Calculated properties

Crystal	Space group	Case	Method	Remark	Result	measured
CuGaIrPd	#216	under biaxial strain of -1% in the (001) plane	DFT-PBEsol	-	average volume per atom 13.2 Å³/atom	-
LuRu3B	Pm-3m	on the lattice of HfRu3B	HISS+SOC	-	calculated electronic band gap 0.00 eV	-
Ba₂HfO₆Zr	#225	-	DFT-HSE06	-	a-axis lattice constant 8.350 Å; theoretical density 7.306 g/cm^3; average nearest-neighbor distance 2.254 Å; distance from zirconium to the closest atom in its first coordination shell 2.097 Å; distance from zirconium to the furthest atom in its first coordination sphere 2.097 Å	-
BiGa₃InP₃	#160	-	MACE-MPA-0 (machine-learned potential)	doubtful: the cell is unstable against strain in DFT	elastic tensor component C44 7.42 GPa; Voigt-Reuss-Hill Poisson ratio ν_VRH 0.379; longitudinal sound speed in the polycrystalline material 3.691 km/s; polycrystalline transverse sound velocity 1.629 km/s; Debye characteristic temperature from elastic data 188.8 K	-
Al₄As₃BNP	#8	-	DFT-r2SCAN	-	frequency of the lowest Γ-point optical mode (negative values denote imaginary frequencies) -616.8 cm^-1	-
BiCaIO₂	#107	in the unit cell of PbBiO₂I	DSH	-	absorption edge at α = 10 μm⁻¹ 3.959 eV; reflectivity at 589 nm 14.20 %; refractive index n (λ = 589 nm) 2.209; optical extinction coefficient at a wavelength of 589 nm 0.000; refractive index n (λ = 193 nm) 2.590; optical extinction coefficient at a wavelength of 193 nm 1.283	-
Cu5Au	C2/m	-	PET-MAD-S 1.6 (machine-learned potential)	-	formation energy -0.01 eV atom⁻¹	-
germanium disulfide	#186	-	rVV10	without LO-TO splitting	top zone-centre optical mode 377 cm^-1	-
Al₂BaSe₄	#40	-	TASK	-	directionally averaged hole effective mass (harmonic mean) 0.715 m_e	-
AsBa₃Cl₃	#221	-	N12	doubtful	average high-frequency dielectric constant 4.753; n_avg (long-wavelength limit, mean over directions) 2.180	-
Ba₃OS₂	#164	uniaxially strained by +2.4% along [11̄00], zero transverse strain	DFT-HSE06	-	frequency of the lowest Γ-point optical mode (negative values denote imaginary frequencies) -38.95 cm^-1	-
B2 rhodium aluminide	-	-	RPA@r2SCAN	-	formation energy -1.10 eV atom⁻¹	formation enthalpy -212.7 kJ/mol (powder, direct synthesis calorimetry)